Within HSE, Bi₂S₃ [C2/m] is found to have an optical permittivity ε_opt of 10.0, a n of 3.16, an optical birefringence of 0.739, an optical reflectivity at photon energies below E_g of 0.270 and an electronic polarisability of 24.2 Å³ per formula unit. As measured, Bi2S3 (orthorhombic, Pnma) has an electronic permittivity of 10.9.
Within r2SCAN+U+rVV10 and HSE06, MoF₄ [P1] is found to have an optical permittivity ε_opt of 2.79, an ionic permittivity of 2.97, a n of 1.67, an optical birefringence of 0.219, an optical reflectivity at photon energies below E_g of 0.063 and an electronic polarisability of 5.49 Å³ per formula unit.
Within HSE, SnTaF₇ [P2₁/m] is found to have an optical permittivity ε_opt of 2.78, a n of 1.67, an optical birefringence of 0.018, an optical reflectivity at photon energies below E_g of 0.063 and an electronic polarisability of 11.0 Å³ per formula unit.
Ti₂Sn₃O₁₀ [Cmm2] was studied in r²SCAN, where its optical permittivity ε_opt equals 5.03, its ionic permittivity equals 83.7, its n equals 2.24, its optical birefringence equals 0.161, its optical reflectivity at photon energies below E_g equals 0.147 and its electronic polarisability equals 23.5 Å³ per formula unit.
Within HSE, AlP₂O₆F [C2/c] is found to have an optical permittivity ε_opt of 2.30, a n of 1.52, an optical birefringence of 0.006, an optical reflectivity at photon energies below E_g of 0.042 and an electronic polarisability of 8.92 Å³ per formula unit.
Ba₂CaCu₂HgO₆ (Hg1212) was studied in r2SCAN and HSE06, where its optical permittivity ε_opt equals 4.37, its ionic permittivity equals 6.85, its n equals 2.09, its optical birefringence equals 0.042, its optical reflectivity at photon energies below E_g equals 0.124 and its electronic polarisability equals 24.2 Å³ per formula unit.
Within HSE, cubic Ba₂CaWO₆ is found to have an optical permittivity ε_opt of 3.97, a n of 1.99, an optical birefringence of 0.000, an optical reflectivity at photon energies below E_g of 0.110 and an electronic polarisability of 17.6 Å³ per formula unit.
Sr4Al6O12(SO4) [I-43m] was studied in HSE, where its optical permittivity ε_opt equals 2.38, its n equals 1.54, its optical birefringence equals 0.000, its optical reflectivity at photon energies below E_g equals 0.046 and its electronic polarisability equals 32.2 Å³ per formula unit.
Sr2FeO3F [P4/nmm] was studied in r2SCAN+U and HSE06, where its optical permittivity ε_opt equals 3.64, its ionic permittivity equals 13.9, its n equals 1.91, its optical birefringence equals 0.163, its optical reflectivity at photon energies below E_g equals 0.097 and its electronic polarisability equals 11.0 Å³ per formula unit.
CaNiP4O12 [C2/c] was studied in r2SCAN+U and HSE06, where its optical permittivity ε_opt equals 2.52, its ionic permittivity equals 2.90, its n equals 1.59, its optical birefringence equals 0.026, its optical reflectivity at photon energies below E_g equals 0.052 and its electronic polarisability equals 18.3 Å³ per formula unit.
Within r2SCAN and r2SCAN+rVV10, Cd2SeS [I-42d] is found to have an optical permittivity ε_opt of 6.00, an ionic permittivity of 3.43, a n of 2.45, an optical birefringence of 0.004, an optical reflectivity at photon energies below E_g of 0.176 and an electronic polarisability of 15.9 Å³ per formula unit. Experimentally, Cd2SeS (alloy, P63mc) has a refractive index of 2.35 (film, transmission).
Na2Ta4O11 [R-3c] was studied in r²SCAN, where its optical permittivity ε_opt equals 4.76, its ionic permittivity equals 48.9, its n equals 2.18, its optical birefringence equals 0.068, its optical reflectivity at photon energies below E_g equals 0.138 and its electronic polarisability equals 27.1 Å³ per formula unit.
Within r²SCAN, Ba₃Bi₂(PO₄)₄ [C2/c] is found to have an optical permittivity ε_opt of 3.24, an ionic permittivity of 12.5, a n of 1.80, an optical birefringence of 0.100, an optical reflectivity at photon energies below E_g of 0.082 and an electronic polarisability of 37.8 Å³ per formula unit.
BiTiBO₅ [C2/c] was studied in HSE, where its optical permittivity ε_opt equals 5.52, its n equals 2.35, its optical birefringence equals 0.082, its optical reflectivity at photon energies below E_g equals 0.162 and its electronic polarisability equals 12.4 Å³ per formula unit.
AgScTe₂ [R3m] was studied in r2SCAN and r2SCAN+rVV10, where its optical permittivity ε_opt equals 10.7, its ionic permittivity equals 7.00, its n equals 3.27, its optical birefringence equals 0.179, its optical reflectivity at photon energies below E_g equals 0.283 and its electronic polarisability equals 21.0 Å³ per formula unit.
Within r²SCAN, SrSn(AsO₄)₂ [C2/m] (remark: has imaginary modes) is found to have an optical permittivity ε_opt of 3.06, a n of 1.75, an optical birefringence of 0.034, an optical reflectivity at photon energies below E_g of 0.074, an electronic polarisability of 16.7 Å³ per formula unit and a wavenumber of the highest-lying longitudinal polar phonon of 949 cm-1.
Within HSE, CrV3O9 [C2/c] is found to have an optical permittivity ε_opt of 4.04, a n of 2.01, an optical birefringence of 0.032, an optical reflectivity at photon energies below E_g of 0.113 and an electronic polarisability of 23.4 Å³ per formula unit.
Cu₆TaVS₈ [P4̄m2] was studied in r²SCAN, where its optical permittivity ε_opt equals 6.29, its ionic permittivity equals 0.33, its n equals 2.51, its optical birefringence equals 0.004, its optical reflectivity at photon energies below E_g equals 0.185 and its electronic polarisability equals 48.9 Å³ per formula unit.
Within HSE, SrHgO₂ [R3̄m] is found to have an optical permittivity ε_opt of 3.34, a n of 1.83, an optical birefringence of 0.261, an optical reflectivity at photon energies below E_g of 0.086 and an electronic polarisability of 8.46 Å³ per formula unit.
Within HSE, rock-salt MgS is found to have an optical permittivity ε_opt of 4.95, a n of 2.23, an optical birefringence of 0.000, an optical reflectivity at photon energies below E_g of 0.144 and an electronic polarisability of 4.78 Å³ per formula unit. As measured, it has an electronic permittivity of 5.1 (rock salt) and a refractive index of 2.271 (at 589 nm, 298 K).
Sb₂TeS₂ [R3m] was studied in HSE, where its optical permittivity ε_opt equals 18.8, its n equals 4.34, its optical birefringence equals 1.319, its optical reflectivity at photon energies below E_g equals 0.391 and its electronic polarisability equals 27.4 Å³ per formula unit.
6H-ZnS was studied in HSE, where its optical permittivity ε_opt equals 5.13, its n equals 2.27, its optical birefringence equals 0.009, its optical reflectivity at photon energies below E_g equals 0.150 and its electronic polarisability equals 5.41 Å³ per formula unit. Experimentally, ZnS (F-43m) has an electronic permittivity of 5.13. Experimentally, ZnS (sphalerite, F-43m) has a refractive index of 2.37 (at 589 nm). Experimentally, ZnS (wurtzite, P63mc) has a size of the birefringence of 0.02.
InAlP₂S₈ [P222] was studied in r2SCAN and r2SCAN+rVV10, where its optical permittivity ε_opt equals 3.89, its ionic permittivity equals 1.42, its n equals 1.97, its optical birefringence equals 0.117, its optical reflectivity at photon energies below E_g equals 0.107 and its electronic polarisability equals 38.0 Å³ per formula unit.
MnH₂C₆O₄S [C2/c] was studied in HSE, where its optical permittivity ε_opt equals 3.00, its n equals 1.73, its optical birefringence equals 0.344, its optical reflectivity at photon energies below E_g equals 0.072 and its electronic polarisability equals 16.2 Å³ per formula unit.
In2Te3 [I41md] was studied in HSE, where its optical permittivity ε_opt equals 6.38, its n equals 2.53, its optical birefringence equals 0.097, its optical reflectivity at photon energies below E_g equals 0.187 and its electronic polarisability equals 31.0 Å³ per formula unit.
Within r2SCAN+U and HSE06, CsFe₃(SeO₃)₂F₆ [P3̄m1] is found to have an optical permittivity ε_opt of 3.00, an ionic permittivity of 5.95, a n of 1.73, an optical birefringence of 0.225, an optical reflectivity at photon energies below E_g of 0.072 and an electronic polarisability of 26.3 Å³ per formula unit.
Within r2SCAN+U and HSE06, Mn(SeO₃)₂ [P2₁/c] is found to have an optical permittivity ε_opt of 4.31, an ionic permittivity of 5.41, a n of 2.08, an optical birefringence of 0.221, an optical reflectivity at photon energies below E_g of 0.123 and an electronic polarisability of 15.8 Å³ per formula unit.
Within HSE, Sb₆O₇(SO₄)₂ [Ccc2] is found to have an optical permittivity ε_opt of 3.86, a n of 1.96, an optical birefringence of 0.085, an optical reflectivity at photon energies below E_g of 0.106 and an electronic polarisability of 39.7 Å³ per formula unit.
Within HSE, COS [R3m] is found to have an optical permittivity ε_opt of 2.51, a n of 1.58, an optical birefringence of 0.371, an optical reflectivity at photon energies below E_g of 0.051 and an electronic polarisability of 4.85 Å³ per formula unit. Experimentally, COS (R3m) has a refractive index of 1.574 (film, at 670 nm, 50 K, two-angle laser interferometry).
Within HSE, PtGeSe₃ [C2/m] is found to have an optical permittivity ε_opt of 7.84, a n of 2.80, an optical birefringence of 0.576, an optical reflectivity at photon energies below E_g of 0.224 and an electronic polarisability of 20.5 Å³ per formula unit.
Within HSE, LiMg4Ru2H13 [P63/mmc] is found to have an optical permittivity ε_opt of 4.20, a n of 2.05, an optical birefringence of 0.109, an optical reflectivity at photon energies below E_g of 0.118 and an electronic polarisability of 21.3 Å³ per formula unit.
Within HSE, In₂Se₂S [C2/m] is found to have an optical permittivity ε_opt of 6.60, a n of 2.57, an optical birefringence of 0.310, an optical reflectivity at photon energies below E_g of 0.193 and an electronic polarisability of 21.1 Å³ per formula unit.